DFT results

HSE06+D3(BJ) predicts that a neutral carbon vacancy (VC) in HgC₄N₂H₄Br₂ [C2/m, No. 12] (26-atom supercell) has a calculated widest DOS gap near the Fermi level EF of 1.935 eV, a calculated HOMO-LUMO energy gap ΔEHL of 1.935 eV and a highest spin moment of any atom of 0.749 μB. M05 predicts that a neutral tellurium vacancy (VTe) (site 4 of 7) in Cd₈SeTe₇ [R3m, No. 160] (48-atom supercell) has a calculated widest DOS gap near the Fermi level EF of 2.212 eV and a calculated HOMO-LUMO energy gap ΔEHL of 2.212 eV. In the lab, GaTe0.5Se0.5 (alloy, monoclinic, C2/m) shows a band gap of 1.8 eV (nanostructure, photoluminescence). HSE06+D3(BJ) gives a cadmium dopant on a gallium site (CdGa) (site 3 of 4) in Ga₂TeSe [P-1, No. 2] (1 out of 16) a calculated widest DOS gap near the Fermi level EF of 0.702 eV and a calculated HOMO-LUMO energy gap ΔEHL of 0.000 eV. HSE06 predicts that Mg₂CdHgSe₄ [P1, No. 1] has a calculated widest DOS gap near the Fermi level EF of 1.856 eV and a calculated HOMO-LUMO energy gap ΔEHL of 1.856 eV.